{"formula": "HfZrRe2Si2", "sg": "Amm2", "xc": "PBE", "lattice parameter a [angstrom]": 6.836, "b-axis lattice constant [angstrom]": 12.09, "c [angstrom]": 6.980, "crystallographic density D_x [g/cm^3]": 12.06, "average nearest-neighbour interatomic distance [angstrom]": 2.592, "shortest Zr–X distance (X in the first shell) [angstrom]": 2.723}
{"formula": "cubic NbAgO3", "xc": "PET-OMat-S (machine-learned potential)", "wavenumber of the lowest-lying optical phonon at the Brillouin zone centre (negative if imaginary) [cm⁻¹]": -196.6}
{"formula": "CrTi2CN2", "sg": "P-3m1", "case": "under biaxial strain of -0.75% in the (11-20) plane", "xc": "PBEsol", "lattice parameter a [angstrom]": 2.976, "c [angstrom]": 7.080, "crystallographic density D_x [g/cm^3]": 5.708, "average nearest-neighbour interatomic distance [angstrom]": 2.069, "shortest N–X distance (X in the first shell) [angstrom]": 2.037, "distance from nitrogen to the furthest atom in its first coordination sphere [angstrom]": 2.110}
{"formula": "SnSiGe", "sg": "Cm", "xc": "LDA", "remark": "doubtful: it includes the strain energy of another functional's geometry", "enthalpy of formation [eV/atom]": 0.1}
{"formula": "TlRbF4", "sg": "P4/mbm", "xc": "PBE", "volume per atom [Å³/atom]": 20}
{"formula": "SnSiO4", "sg": "Pmmm", "case": "external pressure of 5 GPa", "xc": "PET-OMat-S (machine-learned potential)", "volume per atom [Å³/atom]": 10}
{"formula": "Zn8S7Se", "sg": "P3m1", "case": "external pressure of 10 GPa", "xc": "PBEsol", "theoretical direct band gap [eV]": 1.959}
{"formula": "Cu3Ni", "sg": "Cmmm", "case": "external pressure of 1.5 GPa", "xc": "r2SCAN", "volume per atom [Å³/atom]": 11}
{"formula": "InPS4", "sg": "I-4", "xc": "PBEsol", "theoretical VBM–CBM gap [eV]": 2.2, "experimental value": "band gap = 3.44 eV"}
{"formula": "PbSrGeO4", "sg": "P212121", "case": "under biaxial strain of +0.75% in the (010) plane", "xc": "PBE", "remark": "doubtful", "hole effective mass (harmonic mean over directions) [m₀]": 1.978}
{"formula": "zincblende AlP", "case": "under biaxial strain of +1.6% in the (110) plane", "xc": "PBE", "hole effective mass (harmonic mean over directions) [m₀]": 0.344, "strain energy per atom [meV per atom]": 5.585, "avg. in-plane stress (+ = tension) [GPa]": 2.692}
{"formula": "Sc2InN3", "sg": "P-3m1", "xc": "HSEsol", "theoretical VBM–CBM gap [eV]": 2.1}
{"formula": "Tl2MgC2", "sg": "P-3m1", "xc": "revPBE+D3(BJ)", "volume per atom [Å³/atom]": 16}
{"formula": "Pt2Ni3PdSi2", "sg": "Pm", "xc": "PET-OMat-S (machine-learned potential)", "volume per atom [Å³/atom]": 13}
{"formula": "AlGa3P3As", "sg": "Cm", "case": "uniaxial strain ε = -1.5% along [010]", "xc": "PBEsol", "hole effective mass (harmonic mean over directions) [m₀]": 0.200, "strain energy per atom [meV per atom]": 2.039, "uniaxial stress σ (positive in tension) [GPa]": -1.984}
{"formula": "Ti2FeS2Se2", "sg": "C2/m", "case": "external pressure of 5 GPa", "xc": "PBE", "DOS within ~0.2 eV of E_F [states/eV per atom]": 0.573}